DFT-r2SCAN run on NaRbS [F-43m, cubic] finished: frequency of the lowest Γ-point optical mode (negative values denote imaginary frequencies) = 103.7 cm⁻¹
MACE-MPA-0 (machine-learned potential) run on Ta4W5 [C2/m, monoclinic] finished: heat of formation = -0.10 eV atom⁻¹
PET-OMat-S (machine-learned potential) run on InGa5PBi5 [Pmm2] finished: B0 = 37 GPa
DFT-HSE06 run on LiIrTe2 [R-3m] finished: calculated lowest direct bandgap = 1.629 eV, mh* (harmonic average over directions) = 0.564 mₑ, GH = 22.10 GPa, isotropic Young's modulus in the Voigt–Reuss–Hill (VRH) scheme = 57.47 GPa, C11 = 132.4 GPa, C12 = 47.56 GPa
evGW0@r2SCAN run on MgZn3S2Te2 [C2], +0.8% uniaxial strain along [100] finished: calculated E_gap = 3.07 eV
r2SCAN+SOC run on Bi2SnZn [I-42d, tetragonal], under uniaxial strain of +1.5% in the [001] direction finished: mean atomic volume = 35.2 Å^3/atom
DFT-PBEsol run on Ge2HfNbTaZr [C2/c, monoclinic] finished: heat of formation = -0.69 eV atom⁻¹
DFT-HSE06 run on FeRuSiZr [Imm2, orthorhombic] finished: unit cell dimension a = 6.039 Å, density ρ = 8.331 g/cm³, mean NN distance = 2.615 Å, mean Zr–neighbor distance (8 nearest neighbors) = 2.615 Å
DFT-r2SCAN run on AuIn2Ni [P4/mmm, tetragonal], at 10 GPa finished: frequency of the lowest Γ-point optical mode (negative values denote imaginary frequencies) = 63.07 cm⁻¹
DFT (LDA) run on Ca2Cd3Se4Te [Cm], +2.25% uniaxial strain along [100] finished: calculated E_gap = 0.46 eV
DFT-r2SCAN run on Al3In2N5 [R-3m, rhombohedral] finished: mean atomic volume = 10.0 Å^3/atom
SevenNet-0 (machine-learned potential) run on Ag4CuRh [Pmmm, orthorhombic] finished: GH = 13.93 GPa, isotropic Young's modulus in the Voigt–Reuss–Hill (VRH) scheme = 39.88 GPa, Poisson's ratio (Hill) = 0.431, polycrystalline longitudinal sound velocity = 3.387 km/s, isotropic aggregate VS = 1.175 km/s, θD from the mean sound velocity = 156.6 K
DFT-r2SCAN run on LiNi3 [Pm-3m, cubic] finished: calculated E_gap = 0.00 eV
PET-OMAD-S (machine-learned potential) run on AlAsGa2P2 [P-3m1, trigonal] finished: heat of formation = -0.15 eV atom⁻¹
DFT-r2SCAN run on Pb2SSc2Te4 [R3m, rhombohedral] finished: average DOS within approximately ±0.2 eV of the Fermi level = 0.174 states/eV per atom
DFT-HSE06 run on EuScZn4 [Pmmm, orthorhombic] finished: frequency of the lowest Γ-point optical mode (negative values denote imaginary frequencies) = 82.68 cm⁻¹
DFT-r2SCAN run on MnP-type IrSi [Pnma] finished: GH = 99.10 GPa, isotropic Young's modulus in the Voigt–Reuss–Hill (VRH) scheme = 260.1 GPa, Poisson's ratio (Hill) = 0.312, polycrystalline longitudinal sound velocity = 5.310 km/s, isotropic aggregate VS = 2.773 km/s, θD from the mean sound velocity = 381.5 K
DFT-PBEsol run on magnesium telluride [R3m, rhombohedral], (0001)-plane biaxial strain: +0.5% finished: mean atomic volume = 33.6 Å^3/atom; vs observed: unstrained MgTe (P63mc): volume = 33.00 Å³/atom (diffraction)
DFT-r2SCAN run on Al4CuPt [R-3m, rhombohedral] finished: electron-phonon resistivity at 300 K = 7.0 micro-ohm cm
DFT-PBEsol run on hexagonal-diamond Ge [P63/mmc], +2% uniaxial strain along [1-100], other dimensions held finished: calculated E_gap = 0.00 eV
DFT-HSE06 run on AgCaMg [I4mm, tetragonal] (remark: doubtful) finished: average DOS within approximately ±0.2 eV of the Fermi level = 0.482 states/eV per atom
DD-r2SCANH run on zircon scandium orthovanadate finished: calculated E_gap = 4.69 eV; vs observed: optical gap = 3.49 eV (77 K, lowest band of the luminescence excitation spectrum)
DFT-PBEsol run on Cs2Ca2AsP [P4mm] finished: C33 = 35.82 GPa, C44 = 7.06 GPa, Poisson's ratio (Hill) = 0.277, polycrystalline longitudinal sound velocity = 3.281 km/s, isotropic aggregate VS = 1.823 km/s, θD from the mean sound velocity = 185.3 K
DFT-HSE06 run on BaCd2AgSi [I4mm] finished: calculated E_gap = 0.00 eV